Simulation summary

r2SCAN predicts that TiAs (P6_3/mmc) has a r2SCAN resistivity of a square wire of width 8 nm at room temperature, including any spin-orbit correction of 53.5 micro-ohm cm, a Drude momentum relaxation time of electrons at room temperature in r2SCAN, with any spin-orbit coupling correction included of 20.0 fs, a r2SCAN Ziman electron-phonon resistivity at 77 K, SOC-corrected where applicable of 3.96 micro-ohm cm, a Drude plasma frequency from r2SCAN, SOC-corrected where applicable of 2.58 eV, a temperature coefficient of the phonon-limited resistivity at room temperature (r2SCAN, with any spin-orbit correction) of 0.385 % per K and a resistivity anisotropy ρ_max/ρ_min (r2SCAN, with any spin-orbit correction) of 1.39.
rev-vdW-DF2 gives Be3N2 (P63/mmc) a cell volume per atom of 6.8 Å3/atom. In experiments on Be3N2 (Ia-3), the volume is 6.75 Å³/atom (diffraction).